La2(C4O4)(SO4)2·4H2O (P21/c): theory against experiment

Volume
- calculated, r2SCAN+rVV10: 10.55 Å³/atom
- lab: 10.85 Å³/atom (diffraction)